Within RPBE, rhombohedral VNaSe$_{2}$ (space group R$\bar{3}$m, no. 166) is found to have a total magnetic moment per atom of 0.50 Bohr magnetons per atom.
trigonal VWN$_{2}$ (space group P3m1, no. 156) was studied in DFT (LDA), where its electronic DOS in a window of about ±0.2 eV centered on the Fermi energy equals 0.794 states/eV per atom.
Within MACE-MPA-0 (machine-learned potential), Si4GeC3 (space group Cm) (+0.75% uniaxial strain along [010]) is found to have a volume of 13.0 Å³/atom.
Pb6Se5Te (space group P3m1) was studied in DFT (r2SCAN) (remark: without LO-TO splitting), where its highest Γ-point phonon frequency equals 149 cm^-1.
Within DFT (LDA), β-bismuth(I) iodide is found to have a volume of 38.2 Å³/atom. When it is measured, the volume is 39.78 Å³/atom (diffraction).
Within DFT-PBE, trigonal Cd$_{3}$HgS$_{3}$Se (space group P3m1, no. 156) (keeping the HgZn$_{3}$S$_{3}$Se lattice) (remark: doubtful) is found to have a direction-averaged optical dielectric constant of 7.332.
Within HSE06@PBE, trigonal In₂AlGaSSe₃ (space group P3m1) is found to have a theoretical VBM–CBM gap of 1.32 eV.
Within DFT (LDA), rhombohedral GaIn$_{2}$Sc$_{2}$N$_{5}$ (space group R3m, no. 160) (ε$_{biax}$ = -0.75% in the (0001) plane) is found to have a m$_{h}$* (harmonic average over directions) of 0.448 m₀, a total energy per atom referenced to zero strain of 2.078 meV per atom and an average in-plane normal stress (+ tensile, − compressive) of -3.723 GPa.
trigonal Cd$_{4}$Mg$_{2}$S$_{3}$Se$_{3}$ (space group P3m1, no. 156) (at 6 gigapascals) was studied in DFT (r2SCAN), where its m$_{h}$* (harmonic average over directions) equals 0.463 m₀.
rhombohedral SnGe$_{4}$S$_{2}$Se$_{3}$ (space group R3m, no. 160) (+2% biaxial strain in (10$\bar{1}$0), no Poisson relaxation) was studied in PET-OMat-S (machine-learned potential), where its total energy per atom referenced to zero strain equals 4.293 meV per atom and its average in-plane normal stress (+ tensile, − compressive) equals 1.389 GPa.
2H-zinc monosulfide was studied in DFT-PBEsol, where its volume equals 19.2 Å³/atom. In experiments on it, the volume is 19.81 Å³/atom (diffraction).
Within PET-OMAD-S (machine-learned potential), δ-molybdenum mononitride (space group P6$_{3}$mc, no. 186) (uniaxially strained by -4.5% along [0001]) is found to have a total energy per atom referenced to zero strain of 32.37 meV per atom and a uniaxial stress σ (positive in tension) of -23.44 GPa.